HSE run on beta-strontium cyanamide (remark: without LO-TO splitting) finished: highest optical phonon frequency at Γ = 2061 cm⁻¹
r²SCAN run on Li3AlF6 (R3) (remark: without LO-TO splitting) finished: highest optical phonon frequency at Γ = 608 cm⁻¹
r²SCAN run on BiB3O6 (P2/c) (remark: without LO-TO splitting) finished: highest optical phonon frequency at Γ = 1496 cm⁻¹; vs experimental value: BiB3O6 (C2): highest zone-centre phonon = 1484 cm⁻¹ (single crystal, 300 K, polarized infrared reflectivity)
r2SCAN+D4 run on BiThO₃(IO₃) (Pca2₁, #29) (remark: without LO-TO splitting) finished: highest optical phonon frequency at Γ = 781 cm⁻¹
r²SCAN run on lanthanum(III) tungstate (Pbcn, #60) (remark: without LO-TO splitting) finished: highest optical phonon frequency at Γ = 1001 cm⁻¹; vs experimental value: La2W3O12 (alpha, modulated scheelite-type, C2/c): highest zone-centre phonon = 950 cm⁻¹ (powder, 300 K, Raman scattering)
r²SCAN run on RbNbB2O6 (Cc) (remark: without LO-TO splitting) finished: highest optical phonon frequency at Γ = 1432 cm⁻¹
r2SCAN+rVV10 run on NaGaI2 (Cmcm) (remark: without LO-TO splitting) finished: highest optical phonon frequency at Γ = 166 cm⁻¹
r2SCAN+rVV10 run on RbTaOCl4 (P4) (remark: without LO-TO splitting) finished: highest optical phonon frequency at Γ = 591 cm⁻¹
r²SCAN run on strontium niobium oxynitride (I4cm, #108) (remark: without LO-TO splitting) finished: highest optical phonon frequency at Γ = 924 cm⁻¹
r²SCAN run on Hf₂ZrS₆ (P-31m, #162) (remark: without LO-TO splitting) finished: highest optical phonon frequency at Γ = 325 cm⁻¹
GGA-PBEsol run on RbLiTiO₃ (Cmcm, #63) (remark: without LO-TO splitting) finished: highest optical phonon frequency at Γ = 800 cm⁻¹
r²SCAN run on NaMgP (P4/nmm, #129) (remark: without LO-TO splitting) finished: highest optical phonon frequency at Γ = 365 cm⁻¹
r2SCAN+rVV10 run on ScAlSe₃ (Cmc2₁, #36) (remark: without LO-TO splitting) finished: highest optical phonon frequency at Γ = 410 cm⁻¹
HSE run on ordered Na₁.₅Li₀.₅TiO₃ (P1, #1) (remark: without LO-TO splitting) finished: highest optical phonon frequency at Γ = 815 cm⁻¹
r²SCAN run on calcium imide (Pnma, #62) (remark: without LO-TO splitting) finished: highest optical phonon frequency at Γ = 3358 cm⁻¹
r²SCAN run on Cs3AuO (P63/mmc) (remark: without LO-TO splitting) finished: highest optical phonon frequency at Γ = 324 cm⁻¹
r2SCAN+rVV10 run on cadmium indium telluride (I4/m, #87) (remark: without LO-TO splitting) finished: highest optical phonon frequency at Γ = 192 cm⁻¹; vs experimental value: CdIn2Te4 (I-42m): highest zone-centre phonon = 169 cm⁻¹ (infrared reflectivity)
r²SCAN run on monoclinic sodium zirconium chloride (remark: without LO-TO splitting) finished: highest optical phonon frequency at Γ = 327 cm⁻¹
r²SCAN run on Na3TaSe4 (I-43m) (remark: without LO-TO splitting) finished: highest optical phonon frequency at Γ = 268 cm⁻¹
r²SCAN run on Tl₃ScF₆ (R-3, #148) (remark: without LO-TO splitting) finished: highest optical phonon frequency at Γ = 489 cm⁻¹
r2SCAN+rVV10 run on Ba₄OI₆ (P6₃mc, #186) (remark: without LO-TO splitting) finished: highest optical phonon frequency at Γ = 294 cm⁻¹
r2SCAN+rVV10 run on Na₃RhF₆ (Fm-3m, #225) (remark: without LO-TO splitting) finished: highest optical phonon frequency at Γ = 612 cm⁻¹
r²SCAN run on tetragonal lithium metaborate (remark: without LO-TO splitting) finished: highest optical phonon frequency at Γ = 967 cm⁻¹
r²SCAN run on Cu3VTe3Se (R3m) (remark: without LO-TO splitting) finished: highest optical phonon frequency at Γ = 329 cm⁻¹